| crystal | symmetry | measured | theory | result |
|---|---|---|---|---|
| RbZnIBr2 | P21/m | - | r2SCAN+rVV10 | splitting of the top two valence bands 0.00 eV |
| C3F4 | Pbcn | - | r2SCAN+rVV10 shifted to the HSE06 gap | refractive index n along [100] at λ = 589 nm 1.56; refractive index for 589 nm light polarised parallel to the b-axis 1.53; real part of the refractive index for E ∥ c at 589 nm 1.56 |
| La6Sb3As2Se | C2/m | - | r2SCAN+rVV10 | La 5d electron count per atom (filled states) 2.0; La 4f electron count per atom (filled states) 0.2; lanthanum 4f band centre (filled states only, Fermi level at zero) -1.84 eV; Sb 5s electron count per atom (filled states) 1.5; antimony 5s band centre (filled states only, Fermi level at zero) -8.90 eV; Sb 5p electron count per atom (filled states) 3.7 |
| CaNiOs2O8 | Cmmm | - | r2SCAN+U | maximum spin moment within an atomic sphere 1.68 Bohr magnetons |
| CaNi2P4 | Fddd | - | DFT-r2SCAN | ε2 at 3 eV excluding the intraband (Drude) term 12; ε2 at 5 eV excluding the intraband (Drude) term 7.9 |
| Rb5Au3O2 | Pbam | volume 29.92 Å³/atom (diffraction) | r2SCAN+rVV10 | average volume per atom 28.9 Å³ per atom |
| Ho8Rh5C12 | C2/m | - | DFT-r2SCAN | Drude plasma energy ħΩ_p 2.30 eV; square root of the mean-square Fermi velocity 3.99 ×10⁵ m/s; figure of merit ρ0λ 39.3 ×10⁻¹⁶ Ω m²; minimum plasma frequency 1.64 eV; max. plasma freq. 2.81 eV; ρλ product along the best axis 27.5 ×10⁻¹⁶ Ω m² |
| Ba4GaBr3 | P2/c | - | r2SCAN+rVV10 | magnetic moment 0.04 μB per atom |
| CdZr2TeO8 | Cmmm | - | r2SCAN shifted to the HSE06 gap | refractive index n along [100] at λ = 589 nm 2.02; refractive index for 589 nm light polarised parallel to the b-axis 1.99; real part of the refractive index for E ∥ c at 589 nm 2.10 |
| Ti5Sn2As2 | Cmce | - | DFT-r2SCAN | EFG Vzz (Sn) 17.4 ×10²¹ V/m²; asymmetry parameter of the electric field gradient at Sn 0.77; EFG Vzz (As) -3.02 ×10²¹ V/m²; asymmetry parameter of the electric field gradient at As 0.97; magnitude of e²qQ/h at the As site 22.7 MHz; frequency of the uppermost As NQR line 13.0 MHz |
| Ti2CrCoRh2Al2 | P-4m2 | - | DFT-r2SCAN | mean Bader effective charge QB of Ti 1.39 e; mean Bader effective charge QB of Cr -0.02 e; mean Bader effective charge QB of Co -0.86 e; mean Bader effective charge QB of Rh -2.47 e; mean Bader effective charge QB of Al 1.52 e |
| YCu2ScO4 | P-3m1 | - | DFT-r2SCAN | splitting of the top two valence bands 0.00 eV |
| Ba2ZnN | Pnma | - | r2SCAN+rVV10 | average Bader volume per Ba atom 30.6 Å³; average Bader volume per Zn atom 36.1 Å³; average Bader volume per N atom 18.1 Å³ |
| CaIrIn3Ga | Pmma | - | DFT-r2SCAN | Drude plasma energy ħΩ_p 3.42 eV; square root of the mean-square Fermi velocity 7.17 ×10⁵ m/s; figure of merit ρ0λ 31.2 ×10⁻¹⁶ Ω m²; minimum plasma frequency 2.64 eV; max. plasma freq. 4.43 eV; ρλ product along the best axis 19.5 ×10⁻¹⁶ Ω m² |
| HoCrTeO6 | P-31c | - | r2SCAN+U | Pugh's ductility index (B/G) 2.00; longitudinal wave velocity 6.46 km/s; transverse sound velocity 3.54 km/s; Debye velocity 3.95 km/s; ΘD 511 K; amorphous limit of the lattice thermal conductivity 1.4 W/(m·K) |
| Ba3Mg2Ag4 | C2/m | - | DFT-r2SCAN | g(EF) 0.70 per eV per atom |
| U2Fe3Si5 | Ibam | - | DFT-r2SCAN | C44 104 GPa; C55 91.7 GPa; C66 109 GPa |
| Sr3Mg7Zn2 | R-3m | - | DFT-r2SCAN | incompressibility 32 GPa |
| Rb4PbNp3O12 | Im-3m | - | r2SCAN+U | magnitude of ms(Np) with SOC 0.91 Bohr magnetons |
| Ti2VB2 | P4/mbm | - | DFT-r2SCAN | d ln μ/d ln V of the magnetic moment μ 1.61; hydrostatic bulk modulus 195 GPa |
| Rb2FeI4 | P21 | - | DFT-HSE06 | largest magnitude of the magnetisation integrated over one Fe-centred atomic sphere 3.58 Bohr magnetons |
| ScZn5 | P6/mmm | - | DFT-r2SCAN | g(EF) 0.34 per eV per atom |
| LaPdCuSn2 | P4/nmm | - | DFT-r2SCAN | density of states at the Fermi energy including spin-orbit interaction 0.41 per eV per atom |
| HfZr2Fe2Pd2As4 | Pm | - | DFT-r2SCAN | Pd 4d electron count per atom (filled states) 9.2; palladium 4d band centre (filled states only, Fermi level at zero) -3.66 eV; As 4s electron count per atom (filled states) 1.6; arsenic 4s band centre (filled states only, Fermi level at zero) -12.08 eV; As 4p electron count per atom (filled states) 3.8; arsenic 4p band centre (filled states only, Fermi level at zero) -4.14 eV |